| Formula | Space group | Case | Functional | Remark | Result | measured |
|---|---|---|---|---|---|---|
| Zr3SiO8 | P-43m | +2.4% uniaxial strain along [110] | r2SCAN | - | density 5.553 g/cm³; nearest-neighbor distance averaged over all atoms 1.902 angstrom; minimum first-shell distance around Zr 2.060 angstrom; d_max from Zr to its first coordination shell 2.093 angstrom; average lateral strain -0.753 % | - |
| N4Zr3 | No. 220 | - | PBEsol | - | density 5.014 g/cm³; nearest-neighbor distance averaged over all atoms 2.065 angstrom; lattice parameter along the a axis 7.587 angstrom; mean bond length between the Zr site and its 4 nearest neighbours 2.065 angstrom | N4Zr3 (cubic (c-N4Zr3), I-43d): density = 7.15 g/cm³ |
| ScNbO4 | P-4m2 | - | PBE | - | density 5.149 g/cm³; nearest-neighbor distance averaged over all atoms 2.015 angstrom; lattice parameter along the a axis 3.516 angstrom; c 5.266 angstrom; mean bond length between the Sc site and its 4 nearest neighbours 2.056 angstrom | - |
| CuMn2SbSe4 | No. 8 | - | PBEsol | - | density 5.455 g/cm³; nearest-neighbor distance averaged over all atoms 2.440 angstrom; lattice parameter along the a axis 13.82 angstrom; unit-cell edge length b 4.088 angstrom; c 6.590 angstrom; conventional unit-cell parameter β 92.81 ° | - |
| SSn2Te | No. 123 | - | PBEsol | - | density 5.950 g/cm³; nearest-neighbor distance averaged over all atoms 3.025 angstrom; lattice parameter along the a axis 4.278 angstrom; c 6.056 angstrom; mean bond length between the Sn site and its 6 nearest neighbours 3.026 angstrom | - |
| GaIn2PSb2 | No. 8 | - | PBE | - | density 5.178 g/cm³; nearest-neighbor distance averaged over all atoms 2.567 angstrom; lattice parameter along the a axis 14.63 angstrom; unit-cell edge length b 4.429 angstrom; c 6.271 angstrom; conventional unit-cell parameter β 115.0 ° | - |
| ilmenite BiNaO3 | - | - | PBEsol | - | density 6.403 g/cm³; nearest-neighbor distance averaged over all atoms 2.157 angstrom; lattice parameter along the a axis 5.606 angstrom; c 16.01 angstrom; mean bond length between the Na site and its 3 nearest neighbours 2.356 angstrom | density = 6.5 g/cm³ (given as relative density), a = 5.567, c = 15.989 Å (diffraction) |
| LiO3Ta | No. 127 | - | PBE | - | density 6.742 g/cm³; nearest-neighbor distance averaged over all atoms 2.068 angstrom; lattice parameter along the a axis 5.427 angstrom; c 3.945 angstrom; shortest Ta–X distance (X any atom) 1.972 angstrom | LiO3Ta (R3c): density = 7450 kg/m³ (single crystal, trigonal 3m) |
| InO3Sc | No. 156 | - | PBEsol | - | density 5.892 g/cm³; nearest-neighbor distance averaged over all atoms 2.115 angstrom; lattice parameter along the a axis 3.371 angstrom; c 5.949 angstrom; mean bond length between the In site and its 7 nearest neighbours 2.298 angstrom | - |
| Na4MnN2S | P4/mmm | - | r2SCAN | - | density 2.853 g/cm³; nearest-neighbor distance averaged over all atoms 2.266 angstrom; lattice parameter along the a axis 3.711 angstrom; c 8.747 angstrom; mean bond length between the Mn site and its 4 nearest neighbours 1.856 angstrom | - |
| zinc-blende CdS | F-43m | - | PBE+D3(BJ) | - | density 4.811 g/cm³; nearest-neighbor distance averaged over all atoms 2.530 angstrom; lattice parameter along the a axis 5.843 angstrom; shortest Cd–X distance (X any atom) 2.530 angstrom | density = 4.82 g/cm³ (cubic), a = 5.82 Å (zincblende, 300 K) |
| Cu3Au-type CdPt3 | - | - | PBEsol | doubtful | density 18.41 g/cm³ | - |